formula; symmetry; expt.; method; remark; E_f [eV atom⁻¹]
tetragonal TeO2; P4_32_12; formation enthalpy = -322.7 kJ/mol (298.15 K); SCAN; doubtful: it includes the strain energy of another functional's geometry; -1.15
rhombohedral lithium scandium telluride LiScTe2; R3m; -; DFT (PBE); doubtful: it includes the strain energy of another functional's geometry; -0.95
orthorhombic Pb3C2Ge; Imm2; -; r²SCAN+rVV10; doubtful: it includes the strain energy of another functional's geometry; 1.10
orthorhombic zinc iron telluride ZnFeTe2; Pmmm; -; MACE-MPA-0 (machine-learned potential); doubtful; 0.08
monoclinic titanium tin niobium telluride TiSnNbTe6; Cm; -; MACE-MPA-0 (machine-learned potential); doubtful: it includes the strain energy of another functional's geometry; -0.41
Cu2AlN2I; I-4m2; -; DFT (PBEsol); -; -0.07
rhombohedral scandium lead tin oxide Sc2PbSnO6; R-3; -; LAK; doubtful: it includes the strain energy of another functional's geometry; -2.69
tetragonal MnAuZn2 intermetallic; P4/mmm; -; PET-OMat-S (machine-learned potential); -; -0.09